Simulation summary

Crystal	Symmetry	Case	Theory	Remark	Result	measured
orthorhombic ordered Mg0.5Zn0.5O(010) surface	#26	5.6 Å film	LDA	-	calculated band gap Eg 2.29 eV	Mg0.5Zn0.5O (alloy, P63mc): band gap 4.5 eV (film)
trigonal ordered Ga0.5Al0.5N	#156	neutral Al_{i} defect, 36-atom cell, from the pure elements	MACE-MPA-0 (machine-learned potential)	-	formation enthalpy 5.27 eV	-
tetragonal LaMn2Si2(101) surface	#139	7.4 Å film	GGA-PBE	-	calculated band gap Eg 0.00 eV	-
monoclinic ZnTiAs2S8	#5	sheet, 1 layer	rev-vdW-DF2	-	ionization energy 6.10 eV	-
SbPO4	P21/m	-	PBE+D3(BJ)	-	unit cell dimension a 4.725 Å; length of lattice vector b 6.846 Å; unit cell dimension c 5.051 Å; density 4.428 g/cm³; average distance from each atom to its closest neighbor 1.629 Å; conventional-cell β 95.92 °	a = 5.103, b = 6.772, c = 4.744 Å (monoclinic layered, 300 K, powder XRD, on the paper's own axes), density 4.45 g/cm³ (X-ray density)
InAlSb2	R3m	Mg substituting for In, 1 in 7	GGA-PBE	doubtful	ΔE_sub 0.01 eV	-
orthorhombic SiO2 (silica)	#20	(110) surface, 13.2 Å film	GGA-PBE	-	electron affinity χ 4.93 eV	SiO2 (phase not stated): electron affinity 0.9 eV
cubic In4AsN3	#215	-	r²SCAN+rVV10	-	compression modulus 110 GPa	-
rhombohedral KYF4 (potassium yttrium tetrafluoride)	#166	Na_{K} defect, 1 in 4	RPBE	-	calculated widest band gap in the vicinity of the Fermi level 7.340 eV; calculated highest occupied to lowest unoccupied eigenvalue gap 7.340 eV	-
rhombohedral LaYGeI2	#160	-	GGA-PBE	doubtful: it includes the strain energy of another functional's geometry	heat of formation -1.33 eV atom⁻¹	-
tetragonal NbP (niobium phosphide)	#109	(110) surface, 10.6 Å film	GGA-PBE	-	calculated band gap Eg 0.00 eV	bulk NbP (I41md): band gap 0 eV (a metal, no gap)
SrCdZnAs2	P3m1	neutral Zn-on-As antisite (next to 3 Cd and 1 Zn), 45-atom cell	GGA-PBEsol	-	mean radial displacement of the defect's first coordination shell (positive outward) -0.058 Å; maximum host-atom displacement Δr_max 0.069 Å	-
orthorhombic PtAuSn8(100) surface	#21	9.7 Å film	GGA-PBEsol	doubtful: the cells may differ in a second way, such as a distortion that only some of them made, so their differences needn't come from the stated change	surface energy γ 0.77 J/m2	-
C15 TaV2	#227	neutral H_{i} defect, 24-atom cell, V-rich	MACE-MPA-0 (machine-learned potential)	-	formation enthalpy -0.48 eV	-
orthorhombic ordered Sn0.25Si0.25Ge0.5	#31	neutral Ge_{i} defect, 32-atom cell	GGA-PBEsol	-	average DOS within approximately ±0.4 eV of the Fermi level 0.234 states/eV per atom	-
L12 FeNi3	-	-	LDA	-	magnetic moment 1.15 μ_B/atom	saturation moment per atom 1.183 μB (magnetic induction)
monoclinic TaNbO5	#12	-	LDA	-	heat of formation -3.21 eV atom⁻¹	-
trigonal In2Ga2Se3Te	#156	-	PBE+D3(BJ)	-	heat of formation -0.41 eV atom⁻¹	-
ordered GaTe0.75Se0.25	-	sheet	PBE+D3(BJ)	doubtful: it includes the strain energy of another functional's geometry	heat of formation -0.30 eV atom⁻¹	-
rhombohedral LiCa3MgB3N6	#166	O_{N} defect, 1 in 12	SevenNet-l3i5 (machine-learned potential)	-	ΔE_sub -2.23 eV	-
Ru (ruthenium)	-	(0001) film, about 9 Å thick, with Rh for the outermost Ru	GGA-PBEsol	-	work function 5.37 eV	-
AlB2-type TiB2	P6/mmm	neutral O interstitial, 24-atom cell, Ti-rich	MACE-MPA-0 (machine-learned potential)	-	formation enthalpy 1.78 eV	-
Si5C3	P-43m	B substituting for Si (next to 4 Si), 1 in 20	LAK	doubtful: it includes the strain energy of another functional's geometry	ΔE_sub -1.68 eV	-
CuPt-ordered In2AsSb	R3m	-	GGA-PBEsol	-	unit cell dimension a 4.462 Å; unit cell dimension c 21.87 Å	-
rhombohedral WSiC2	#160	-	PET-OMAD-S (machine-learned potential)	-	Voigt–Reuss–Hill shear modulus 82.90 GPa; Hill-averaged Young's modulus 221.9 GPa; single-crystal elastic constant C11 351.0 GPa; single-crystal elastic constant C12 143.9 GPa; single-crystal elastic constant C13 158.2 GPa; single-crystal elastic constant C33 450.8 GPa	-
monoclinic MnFeCl4	#12	sheet, 1 layer	GGA-PBE	-	density of states at the Fermi energy 0.946 states/eV per atom; spin polarization ratio near the Fermi energy -100 %; maximum local spin moment 4.386 μB	-
InGaPAs	P3m1	Pb substituting for In, 1 in 9	GGA-PBEsol	doubtful	ΔE_sub 1.31 eV	-
monoclinic HfTiS2Se2	#6	sheet, 1 layer	PBE+D3(BJ)	-	heat of formation -1.27 eV atom⁻¹	-
BiSbTe3	-	sheet	HSE06@PBE	-	ionization energy 5.29 eV	-
Mg3H2Cl4	I4/mmm	-	LDA	-	direction-averaged hole mass mh (harmonic mean) 0.835 m₀	-
alpha-CsSO2F	Pnma	-	GGA-PBEsol	-	unit cell dimension a 8.896 Å; length of lattice vector b 6.319 Å; unit cell dimension c 7.839 Å; density 3.256 g/cm³; average distance from each atom to its closest neighbor 1.862 Å; shortest nearest-neighbor distance 1.482 Å	a = 7.91, b = 6.661, c = 7.989 Å (powder, on the paper's own axes)
monoclinic ordered CdSe0.2Te0.8	#8	-	GGA-PBEsol	-	me* 0.05 m₀	-